Bi2STeF2 in P3m1 / r²SCAN+rVV10 / mh* (harmonic average over directions): 0.677 m0
Ta2GeP in Pc / HSE06 (remark: doubtful: the cell and its end members may not have kept one structure) / E_mix (ref. TaGe and TaP, both I41md): 16.89 meV atom⁻¹
Au2MgSrSi2 in P-3m1 / PBEsol / C33: 87.64 GPa / C44: 33.83 GPa / intraband plasma frequency ωp (isotropic average): 4.649 eV / intraband plasma energy for polarisation parallel to the basal plane: 4.867 eV / c-axis Drude plasma frequency: 4.181 eV / direction-averaged resistivity scaling figure of merit (ρ0λ): 16.25 10⁻¹⁶ Ω m²
BiAlCa2O6 in R3 / PBEsol / C33: 180.5 GPa / C44: 58.38 GPa / Poisson's ratio (Voigt–Reuss–Hill average): 0.301 / polycrystalline longitudinal sound velocity: 6.215 km s⁻¹ / polycrystalline shear wave velocity: 3.316 km s⁻¹ / Debye temperature derived from elastic moduli: 472.6 K
ZnAg2SiO4 in Pc / WC / computed electronic band gap: 0.55 eV
Al2BAs3 in P3m1, -0.5% uniaxial strain along [0001] / N12 / average volume per atom: 19.3 Å^3/atom
NiCoGeSi in Pmn21 / PBEsol / ΔEf: -0.48 eV atom⁻¹
NiYAs in P-6m2 / HISS / mean density of states in a window of roughly ±0.2 eV centred on EF: 0.305 states/eV per atom / average band velocity magnitude at EF: 5.050 10⁵ m/s
NiCoRuW in Pmmm, +3% biaxial strain in the (001) plane / r2SCAN / net spin moment: 0.35 μB per atom
Ca2Ga3Al in Cm / r²SCAN-L / average volume per atom: 21.0 Å^3/atom
AlGa4In2P7 in Imm2 / r2SCAN / distance from gallium to the furthest atom in its first coordination sphere: 2.385 Å
Zn2BeMgTe4 in R3m, -1.6% biaxial strain in the (10-10) plane / PBEsol (remark: without LO-TO splitting) / highest-frequency Γ mode without LO–TO splitting: 479 cm⁻¹
AlZnPdRh in P4mm, at 3 GPa / PBEsol / computed electronic band gap: 0.00 eV
InAl4CuO8 in R3m / AM05 / CBM effective mass: 0.41 m0
SrAuZn2Ga in I4mm / PBEsol / C33: 89.72 GPa / C44: 26.50 GPa / intraband plasma frequency ωp (isotropic average): 5.582 eV / intraband plasma energy for polarisation parallel to the basal plane: 5.586 eV / c-axis Drude plasma frequency: 5.573 eV / direction-averaged resistivity scaling figure of merit (ρ0λ): 12.11 10⁻¹⁶ Ω m²
In2Se5 in I4/m / r2SCAN (remark: without LO-TO splitting) / highest-frequency Γ mode without LO–TO splitting: 243 cm⁻¹
ZrGeO4 in Cmmm / GAM / static εr: 35.7
ZrAg2Cl6 in R-3, +2% biaxial strain in the (0001) plane / LDA / computed electronic band gap: 2.47 eV
In2ScYN4 in P4mm, -1% biaxial strain in the (001) plane / r2SCAN / lowest Γ-point phonon frequency excluding acoustic modes (imaginary reported as negative): 108.2 cm⁻¹
V3HfP2 in I4mm, +1.5% biaxial strain in the (110) plane / WC / mean density of states in a window of roughly ±0.2 eV centred on EF: 0.834 states/eV per atom / E_strain: 8.761 meV atom⁻¹ / mean in-plane stress σ∥ (positive = tensile): 6.514 GPa
CrMoV2 in Fm-3m / LDA / average volume per atom: 12.6 Å^3/atom
Ge2Si in I41/amd, -1% biaxial strain in the (110) plane / PET-MAD-S 1.6 (machine-learned potential) / E_strain: 1.616 meV atom⁻¹ / mean in-plane stress σ∥ (positive = tensile): -1.230 GPa
RhRuMnGe in F-43m / r2SCAN / ΔEf: -0.45 eV atom⁻¹
Ag6P2O6SeS in R3 / PBEsol (remark: without LO-TO splitting) / highest-frequency Γ mode without LO–TO splitting: 1026 cm⁻¹
NiNbTa in P4/nmm / optPBE-vdW / average volume per atom: 15.8 Å^3/atom
Pt6VTa in Cmmm / AM05 (remark: doubtful: it includes the strain energy of another functional's geometry) / ΔEf: -0.58 eV atom⁻¹
InHf2N in R-3m / r2SCAN / mean density of states in a window of roughly ±0.2 eV centred on EF: 0.356 states/eV per atom / average band velocity magnitude at EF: 4.840 10⁵ m/s
kesterite-type SnZnCu2Se4, -1% biaxial strain in the (001) plane / PBEsol (remark: without LO-TO splitting) / highest-frequency Γ mode without LO–TO splitting: 225 cm⁻¹; vs measured: unstrained SnZnCu2Se4 (I-4): highest zone-centre phonon = 236 cm⁻¹ (powder, Raman)
La4O in Pm-3m, -1.6% biaxial strain in the (110) plane / PBEsol / lowest Γ-point phonon frequency excluding acoustic modes (imaginary reported as negative): 76.54 cm⁻¹
CaIn2P2 in R-3m / PBEsol / ΔEf: -0.61 eV atom⁻¹
AgSbSe3 in Cmcm / r2SCAN / density: 6.144 g/cc / ⟨dNN⟩: 2.577 Å / lattice parameter a: 4.033 Å / lattice parameter b: 14.28 Å / length of lattice vector c: 8.758 Å / mean distance between the antimony site and the 8 closest atoms: 3.117 Å
ordered Ba0.5Sr0.5HfO3 in Imm2 / LDA / ΔEf: -3.81 eV atom⁻¹